First-principles data

With DFT-r2SCAN, we obtain for substitutional Ta on the Ti site (Ta_Ti) in Ti-Nb-Zn compound Ti2NbZn3 (P4/mmm) (1/8 substitution) a lattice constant a of 2.832 Å, a lattice constant c of 11.55 Å, a mean distance from the doped site to its 12 nearest neighbours of 2.795 Å and a change in volume per atom of 0.218 %.

With DFT-r2SCAN, we obtain for AgIn2SbTe2 (Cm) a lattice constant a of 7.961 Å, a lattice constant b of 13.83 Å and a lattice constant c of 7.616 Å.

Calculations on LiFeTi2O6 (R3) with DFT-HSE06 (remark: not the ground state) yield a lattice constant a of 5.020 Å, a lattice constant c of 13.76 Å, a density of 4.223 g/cm³, a mean distance to the nearest neighbour of 1.887 Å and a mean distance from Ti to its 3 nearest neighbours of 1.858 Å.

Calculations on Tl substituting for Hg in HgZn2S2Se (P3m1) (1 in 4) with DFT-r2SCAN yield a lattice constant a of 3.991 Å, a lattice constant c of 10.02 Å, a mean distance from the doped site to its 4 nearest neighbours of 2.692 Å and a change in volume per atom of 1.695 %.

With DFT-r2SCAN, we obtain for the lanthanum nickel copper oxide La2NiCuO6 (R-3) a lattice constant a of 5.459 Å, a lattice constant c of 13.13 Å, a density of 7.293 g/cm³, a mean distance to the nearest neighbour of 2.019 Å and a shortest distance between two atoms of 1.894 Å.

Calculations on MgCd6Se6Te (R3m) with DFT-r2SCAN yield a lattice constant a of 4.368 Å and a lattice constant c of 74.83 Å.

Calculations on substitutional vanadium on the Cr site (site 2 of 2) in calcium chromium selenide CaCr2Se4 (P2/m) (1/8 substitution) with DFT-r2SCAN yield a lattice constant a of 6.386 Å, a lattice constant b of 3.785 Å, a lattice constant c of 6.972 Å, a mean distance from the doped site to its 6 nearest neighbours of 2.575 Å and a change in volume per atom of 0.256 %.

With DFT-r2SCAN, we obtain for the Zr-Ir-Rh-Ga compound Zr3Ir2RhGa3 (P-62m) a lattice constant a of 7.211 Å, a lattice constant c of 3.411 Å, a density of 10.49 g/cm³, a mean distance to the nearest neighbour of 2.666 Å and a shortest distance between two atoms of 2.568 Å.

With DFT-r2SCAN, we obtain for the Co-Pd compound CoPd (P3m1) a lattice constant a of 2.668 Å and a lattice constant c of 12.77 Å.

Calculations on the Ba-Zn-Sn compound Ba2ZnSn (Fm-3m) with DFT-PBEsol yield a lattice constant a of 8.224 Å, a density of 5.478 g/cm³, a mean distance to the nearest neighbour of 3.561 Å and a shortest distance between two atoms of 3.561 Å.

With DFT-PBEsol, we obtain for Al substituting for Fe in YFe2Ge2 (I4/mmm) (1 in 10) a lattice constant a of 3.926 Å, a lattice constant c of 10.19 Å, a mean distance from the doped site to its 4 nearest neighbours of 2.465 Å and a change in volume per atom of 1.503 %.

Calculations on substitutional Pb on the Sn site (Pb_Sn) in SnSb2Te4 (R-3m) (1/4 substitution) with r2SCAN+rVV10 yield a lattice constant a of 4.340 Å, a lattice constant c of 42.16 Å, a mean distance from the doped site to its 6 nearest neighbours of 3.184 Å and a change in volume per atom of 0.514 %.

With DFT-r2SCAN, we obtain for substitutional Zn on the Ag site (Zn_Ag) in lithium silver gallium sulfide LiAgGa2S4 (I-4) (1/4 substitution) a lattice constant a of 5.648 Å, a lattice constant c of 10.41 Å, a mean distance from the doped site to its 4 nearest neighbours of 2.371 Å and a change in volume per atom of 0.108 %.

With DFT-HSE06, we obtain for K2SrZn2S4 (C2/m) a lattice constant a of 15.83 Å, a lattice constant b of 4.043 Å, a lattice constant c of 8.027 Å, a density of 3.011 g/cm³, a mean distance to the nearest neighbour of 2.614 Å and a β of the conventional cell of 114.2 °.

With DFT-HSE06, we obtain for C substituting for Ge (site 2 of 2) in SnGe2Si9 (R3) (1 in 8) a lattice constant a of 6.724 Å, a lattice constant c of 19.24 Å, a mean distance from the doped site to its 4 nearest neighbours of 2.007 Å and a change in volume per atom of -2.863 %.

With DFT-HSE06, we obtain for Sr2Cu2ZnO2S2 (I4/mmm) a lattice constant a of 4.004 Å, a lattice constant c of 17.82 Å, a density of 5.392 g/cm³, a mean distance to the nearest neighbour of 2.321 Å and a shortest distance between two atoms of 2.002 Å. Experimentally, Sr2Cu2ZnO2S2 (I4/mmm) has a = 4.008, c = 17.72 Å (powder X-ray diffraction).

Calculations on substitutional Sb on the Ti site (Sb_Ti) in 1T-titanium(IV) sulfide (P-3m1) (1/9 substitution) with r2SCAN+rVV10 yield a lattice constant a of 3.454 Å, a lattice constant c of 5.762 Å, a mean distance from the doped site to its 6 nearest neighbours of 2.523 Å and a change in volume per atom of 2.954 %.

With DFT-r2SCAN, we obtain for substitutional Se on the S site (Se_S) in BeZn2STe2 (P63mc) (1/8 substitution) a lattice constant a of 4.053 Å, a lattice constant c of 19.97 Å, a mean distance from the doped site to its nearest neighbour of 2.221 Å and a change in volume per atom of 0.574 %.

Calculations on the barium cobalt boride BaCo2B2 (I4/mmm) with DFT-r2SCAN yield a lattice constant a of 3.624 Å and a lattice constant c of 11.37 Å.

Calculations on substitutional Zn on the Cd site (Zn_Cd) in ytterbium cadmium germanide YbCdGe (P31m) (1/9 substitution) with DFT-r2SCAN yield a lattice constant a of 7.235 Å, a lattice constant c of 4.369 Å, a mean distance from the doped site to its 12 nearest neighbours of 3.101 Å and a change in volume per atom of -1.298 %.

Calculations on substitutional As on the Sb site (As_Sb) in PtSbSe (P3m1) (1/9 substitution) with DFT-r2SCAN yield a lattice constant a of 3.901 Å, a lattice constant c of 4.984 Å, a mean distance from the doped site to its 3 nearest neighbours of 2.471 Å and a change in volume per atom of -0.763 %.

With DFT-r2SCAN, we obtain for substitutional Pb on the Bi site (Pb_Bi) (site 1 of 2) in calcium bismuth sulfide Ca8Bi5S (I-4) (1/10 substitution) a lattice constant a of 9.472 Å, a lattice constant c of 9.685 Å, a mean distance from the doped site to its 8 nearest neighbours of 3.382 Å and a change in volume per atom of 0.482 %.

Calculations on substitutional I on the S site (I_S) (site 3 of 3) in rubidium silver sulfide Rb2Ag4S3 (C2/m) (1/12 substitution) with DFT-r2SCAN yield a lattice constant a of 18.45 Å, a lattice constant b of 4.278 Å, a lattice constant c of 12.00 Å, a mean distance from the doped site to its 3 nearest neighbours of 2.944 Å and a change in volume per atom of 2.849 %.

Calculations on the V-W-Mo-Ru compound VWMoRu (F-43m) with DFT-r2SCAN yield a lattice constant a of 6.157 Å.